Simulation summary

orthorhombic ordered Ge0.5Si2Sn0.5C2 (Imm2) by GGA-PBE → atomic volume 13.1 Å³/atom
HgS (P63mc) by GGA-PBE → atomic volume 26.9 Å³/atom; vs observed: HgS (F-43m): volume 25.05 Å³/atom (diffraction)
cubic InAuPdSb (F-43m) by r²SCAN → atomic volume 20.4 Å³/atom
cubic SnSi2 (Fm-3m) by GGA-PBE → atomic volume 23.5 Å³/atom
orthorhombic K2NaGaP2 (Ibam), -3% axial strain in the [010] direction by GGA-PBE → atomic volume 25.8 Å³/atom; vs observed: unstrained K2NaGaP2 (Ibam): volume 25.56 Å³/atom (diffraction)
orthorhombic ordered InSb0.875As0.125 (Fmm2) by PET-OMat-S (machine-learned potential) → atomic volume 35.6 Å³/atom
orthorhombic Ca2GaSb (Amm2) by GGA-PBEsol → atomic volume 27.0 Å³/atom
NbW2CN2 (P-6m2), -1.6% biaxial strain in the (0001) plane by PET-OMAD-S (machine-learned potential) → atomic volume 10.1 Å³/atom
trigonal Sn2TiS3Se3 (P3m1) by MACE-MPA-0+D3(BJ) (machine-learned potential) → atomic volume 22.5 Å³/atom
orthorhombic Li2SiO3 (dilithium metasilicate) (Cmc21) by r2SCAN+rVV10 → atomic volume 9.6 Å³/atom; vs observed: volume 9.84 Å³/atom (diffraction)
orthorhombic MoReS2Te2 (Imm2) by GGA-PBEsol → atomic volume 21.3 Å³/atom
monoclinic ordered Sn0.25Ge0.75S (C2/m), (001) biaxial strain, ε = -3% by PET-OMat-S (machine-learned potential) → atomic volume 20.7 Å³/atom